Calculated properties

orthorhombic ordered In<sub>0.75</sub>Al<sub>0.25</sub>P<sub>0.5</sub>As<sub>0.5</sub> (Pmm2, #25) by r2SCAN (remark: without LO-TO splitting) => highest zone-center phonon frequency 377 cm⁻¹
monoclinic ordered GeS<sub>0.2</sub>Se<sub>0.4</sub>Te<sub>0.4</sub> (Cm, #8), -3% isotropic strain within the (001) plane by PBEsol => lattice constant a 6.893 Å, lattice constant b 3.875 Å, lattice constant c 16.96 Å, density 5.967 g/cm³, mean distance to the nearest neighbour 2.672 Å, shortest distance from Ge to its first shell of neighbours 2.545 Å
rhombohedral NaLuS<sub>2</sub> (R-3m, #166) by revPBE => calculated band gap 2.39 eV
hexagonal TiWGe (P-62m, #189) by PBEsol => volume 15.4 Å³ per atom
cubic NaH (Fm-3m, #225), +2.4% strain along [001], no Poisson relaxation by LDA => calculated band gap 3.39 eV
cubic Sr<sub>2</sub>ZrSnO<sub>6</sub> (Fm-3m, #225) by mBJ => mean electron effective mass 0.45 electron masses
rhombohedral FePt (R-3m, #166), ferromagnetic by PBE => density of states within about 0.4 eV of the Fermi level 0.896 states/eV per atom, spin polarisation near the Fermi level -50.76 %, largest spin moment on one atom 2.875 μB [experiment: FePt (chemically ordered): ordered moment = 2.8 μB (for Fe, neutron diffraction)]
rhombohedral Mn<sub>2</sub>Ni<sub>4</sub>PbGa (R-3m, #166) by r2SCAN (remark: doubtful: it includes the strain energy of another functional's geometry) => formation energy -0.18 eV per atom
antifluorite Li<sub>2</sub>Te by PET-OMAD-S+D3(BJ) (machine-learned potential) => volume 20.8 Å³ per atom [experiment: volume = 22.93 Å³/atom (diffraction)]
zinc blende GaP (F-43m, #216) by GW (G₀W₀@LDA) => calculated smallest direct gap 2.305 eV [experiment: smallest direct gap = 2.78 eV (298 K, at zone centre)]
Rb4Au7Sn2 (R-3m), +1.5% uniaxial strain along [0001] by LDA => density of states within about 0.4 eV of the Fermi level 0.255 states/eV per atom
cubic ordered CdSe<sub>0.75</sub>S<sub>0.25</sub> (Pm-3m, #221), +1% isotropic strain within the (001) plane by WC => calculated band gap 0.00 eV
monoclinic MgSn<sub>5</sub>O<sub>6</sub> (Cm, #8) by PBE => calculated band gap 0.70 eV
orthorhombic CaCuOS (Pmmm, #47), at 20 GPa by PBE => volume 13.7 Å³ per atom
B1 NaBr, +1.5% (111) biaxial strain, out-of-plane dimension fixed by PBEsol+SOC => calculated band gap 3.67 eV [experiment: unstrained NaBr (Fm-3m): optical gap = 6.7 eV (lowest absorption peak)]
tetragonal Ga<sub>2</sub>NP (P-4m2, #115), uniaxially strained by -2.4% along [100] by PET-MAD-S 1.6 (machine-learned potential) => energy relative to the unstrained cell 5.359 meV/atom, uniaxial stress, positive in tension -4.482 GPa
orthorhombic ordered Ta<sub>0.5</sub>Nb<sub>0.5</sub>As<sub>0.5</sub>P<sub>0.5</sub> (Imm2, #44) by PET-OMAD-S (machine-learned potential) => volume 16.3 Å³ per atom
monoclinic ZnMnTe<sub>2</sub> (Cm, #8) by PBE => largest spin moment on one atom 4.631 μB
CsRbCl8 (Pc), +1.5% biaxial strain in the (100) plane by PBE (remark: doubtful) => lattice constant a 9.254 Å, lattice constant c 10.49 Å, shortest distance from Cs to its first shell of neighbours 3.499 Å, longest distance from Cs to its first shell of neighbours 4.427 Å
monoclinic LuScSi<sub>2</sub>O<sub>7</sub> (C2, #5) by PBE (remark: doubtful: it includes the strain energy of another functional's geometry) => formation energy -3.18 eV per atom
Pt2ZrTiS8, sheet, on the lattice of Hf2ZrTiS8 by PBEsol => hole mass (harmonic mean over directions) 0.316 m_e
trigonal ordered Sn<sub>0.75</sub>Ge<sub>0.25</sub>SSe (P-3m1, #164) by PET-OMAD-S+D3(BJ) (machine-learned potential) => shear modulus (Hill average) 22.76 GPa, Young's modulus (Hill average) 58.16 GPa, elastic constant C11 115.9 GPa, elastic constant C12 42.29 GPa, elastic constant C13 26.40 GPa, elastic constant C33 38.15 GPa
Heusler MnNi2Sn (Fm-3m), -1% uniaxial strain along [110] by MACE-MPA-0 (machine-learned potential) => volume 13.9 Å³ per atom [experiment: unstrained MnNi2Sn (Fm-3m): volume = 13.85 Å³/atom (diffraction)]
cubic ordered Cd<sub>0.5</sub>Zn<sub>0.5</sub>Ga<sub>2</sub>O<sub>4</sub> (F-43m, #216) by SevenNet-l3i5 (machine-learned potential) => volume 11.4 Å³ per atom
Ba2TaRuO6 (P4/mmm), -3% uniaxial strain along [100] by r2SCAN => calculated band gap 0.00 eV
rhombohedral Cu<sub>2</sub>TiWO<sub>6</sub> (R3, #146), at 6 GPa by PBEsol => volume 10.2 Å³ per atom
monoclinic Ge<sub>2</sub>Bi<sub>2</sub>Te<sub>5</sub> (Cm, #8), uniaxially strained by -1% along [010] by HSE06@PBE => calculated smallest direct gap 0.604 eV
Cr2Tl (I4/mmm), -3% biaxial strain in the (001) plane by PET-MAD-S 1.6 (machine-learned potential) => energy relative to the unstrained cell 15.67 meV/atom, mean in-plane stress, positive in tension -5.552 GPa
hexagonal OsSi (P6<sub>3</sub>/mmc, #194), starting from the NiAs-type structure by PBE => energy relative to the P213 structure 316.9 meV/atom
orthorhombic ordered Ga<sub>0.75</sub>Al<sub>0.25</sub>P (Amm2, #38), +1.5% isotropic strain within the (001) plane by GFN1-xTB (tight binding) => energy relative to the unstrained cell 3.146 meV/atom, mean in-plane stress, positive in tension 1.502 GPa
Ge2S2TeSe, sheet, +1.6% biaxial strain in its plane by PBE (remark: doubtful) => work function 5.03 eV
hexagonal HfMo<sub>5</sub>N<sub>6</sub> (P-6m2, #187) by PBE => volume 10.5 Å³ per atom